Computed values

| Formula | Space group | System | Functional | Mean atomic volume [Å³/atom] | expt. |
|---|---|---|---|---|---|
| KNO2 | Cm | - | MACE-MPA-0 (machine-learned potential) | 19.6 | volume = 18.41 Å³/atom (diffraction) |
| tetraarsenic triselenide | #166 | +1.5% [1-100] uniaxial strain | r²SCAN+D3(BJ) | 22.8 | - |
| HgCd4SeTe4 | #82 | -2.4% [110] uniaxial strain | HSE06 | 33.7 | - |
| Li4HF3 | #221 | - | r²SCAN+D4 | 7.9 | - |
| TiAg2BeSe4 | #82 | P = 3 GPa | CAM-B3LYP | 22.7 | - |
| scandium oxysulfide | #164 | - | LDA | 12.8 | Sc2O2S (P63/mmc): volume = 13.43 Å³/atom (diffraction) |
| SnTa5 | #65 | - | r2SCAN | 18.4 | - |
| Al2BP2As | I-4m2 | - | PET-OMat-S (machine-learned potential) | 18.3 | - |